compound & symmetry & case & experimental value & method & remark & result \\
\hline
ScTaO₄ (scandium tantalate) & Cmc2₁ & +1.2% strain applied along the [100] axis & - & r²SCAN & - & lattice constant a 3.778 Å; lattice constant b 15.51 Å; lattice constant c 5.216 Å; density 6.300 g/cm³; mean distance to the nearest neighbour 1.963 Å; shortest distance from Sc to its first shell of neighbours 2.084 Å \\
RuBC & P-6m2 & - & - & DFT-LDA & - & density of states within about 0.2 eV of the Fermi level 0.992 states/eV per atom; mean Fermi velocity 3.418 10⁵ m/s; largest spin moment on one atom 0.000 μB \\
anti-CdI2-type tantalum hemicarbide & - & - & a = 3.097, c = 4.94 Å, density 14.8 g/cm³ (Mo2C type, pycnometer) & GGA-PBEsol & - & lattice constant a 3.097 Å; lattice constant c 4.924 Å; density 15.18 g/cm³; mean distance to the nearest neighbour 2.179 Å; shortest distance from C to its first shell of neighbours 2.179 Å; longest distance from C to its first shell of neighbours 2.179 Å \\
AlBNP & P-6m2 & - & - & PBE+D3 & - & volume 14.6 Å³/atom \\
TiS₂ (titanium disulfide) & P-3m1 & - & - & r2SCAN+rVV10 & - & calculated smallest direct gap 0.636 eV \\
RbCdI₃ & P6₃mc & - & - & PET-OMAD-S+D3(BJ) (machine-learned potential) & - & energy of formation -1.21 eV/atom \\
MoSn₄S₁₀ & P-3m1 & - & - & rVV10 & - & lattice constant a 3.662 Å; lattice constant c 29.13 Å; density 4.377 g/cm³; mean distance to the nearest neighbour 2.585 Å \\
TiNbO₄ & Cmmm & - & - & DFT-LDA & - & density of states within about 0.2 eV of the Fermi level 0.588 states/eV per atom \\
In₂GaN₃ & P3m1 & - & - & PBE+SOC & doubtful: the gap is so narrow that the bands may be crossed or inverted & calculated smallest direct gap 0.021 eV \\
YGaAl₂N₄ & P-42m & -0.5% strain applied along the [001] axis & - & GGA-PBEsol & - & lattice constant a 4.610 Å; lattice constant c 4.655 Å; density 4.509 g/cm³; mean distance to the nearest neighbour 1.969 Å; shortest distance from Ga to its first shell of neighbours 1.997 Å; longest distance from Ga to its first shell of neighbours 1.997 Å \\
TiGeSiO₆ & P2 & - & - & rigid-ion Morse (force field) & - & volume 16.6 Å³/atom \\
L10 CoFe & - & under an applied pressure of 7.5 GPa & CoFe (Pm-3m) at ambient pressure: saturation moment per atom 2.42 μB (ordered alloy) & r²SCAN & - & net moment 2.38 μB/atom \\
Cu2TlTe2 & I4/mmm & - & - & TPSS & - & density of states within about 0.2 eV of the Fermi level 0.338 states/eV per atom \\
hexagonal-diamond germanium & P6₃/mmc & -1% strain applied along the [11-20] axis & - & GFN1-xTB (tight binding) & - & calculated band gap 0.00 eV \\
tetragonal PTO & - & - & volume 12.66 Å³/atom (90 K, diffraction) & GGA-PBEsol & doubtful: it relaxed to a cell whose proportions differ from the given one's by over 8% & volume 12.7 Å³/atom \\
ordered GaSe₀.₅S₀.₅ & P6₃mc & ε_biax = -1.5% in the (0001) plane & - & r2SCAN+D4 & - & hole mass (harmonic mean over directions) 0.435 m_e; energy relative to the unstrained cell 4.787 meV/atom; mean in-plane stress, positive in tension -2.266 GPa \\
CoPt₂Ni & P3m1 & ε_biax = +1.5% in the (0001) plane & - & DFT-LDA & - & net moment 0.81 μB/atom \\
Mn₆IrPt & P-6m2 & - & - & PET-OMat-S (machine-learned potential) & - & energy of formation -0.20 eV/atom \\
ZrWAlC & P3m1 & P3m1 ordering, 33% unlike pairs & - & GGA-PBE & doubtful: it includes the strain energy of another functional's geometry & energy of formation -0.41 eV/atom \\
Co₄VZrSi₄ & C2/m & - & - & DFT-LDA & - & net moment 0.00 μB/atom \\
In4AlGaAs6 & C222 & - & - & PET-OMAD-S (machine-learned potential) & - & volume 26.3 Å³/atom \\
Hf₃Ti₂Ge₃ & P6₃/mcm & - & - & WC & - & density of states within about 0.4 eV of the Fermi level 0.554 states/eV per atom \\
Fe7Co4Pt3 & P4/mmm & - & - & RPBE & - & net moment 2.02 μB/atom \\
Pb₃Si₅C₄ & P3m1 & lattice parameters set to Sn₃Si₅C₄ values & - & GGA-PBE & - & density of states within about 0.4 eV of the Fermi level 0.198 states/eV per atom \\
CdI2-type hafnium diselenide & - & - & - & CHGNet 0.3.0+D3(BJ) (machine-learned potential) & - & volume 23.9 Å³/atom \\
GdRu4Ga8 & I4/mmm & +3% biaxial strain in the (001) plane & - & LDA (VWN) & - & calculated band gap 0.00 eV \\
CsSr2AsCl2 & P-6m2 & - & - & GGA-PBEsol & - & lowest optical phonon at the zone centre (negative if imaginary) 34.02 cm⁻¹ \\
InAlZnO₄ & R3m & - & - & DFT-LDA & - & volume 10.9 Å³/atom \\
Mo₆GaSb & Pm-3 & - & - & vdW-DF2 & - & density of states within about 0.2 eV of the Fermi level 0.524 states/eV per atom \\
BaSrRu2O6 & Fm-3m & -1.5% biaxial strain in the (111) plane, other dimensions held & - & GGA-PBEsol & - & mean distance to the nearest neighbour 2.114 Å; shortest distance from O to its first shell of neighbours 1.955 Å; longest distance from O to its first shell of neighbours 1.955 Å \\
PbSnO₂ & - & 2D sheet, ε = +1.5% along the shortest lattice translation, zero transverse strain & - & HSE & - & calculated smallest direct gap 3.335 eV \\
ordered Sc₀.₅Al₀.₅N & P3m1 & - & - & DFT-LDA & doubtful & mean electron mass 1.26 m_e \\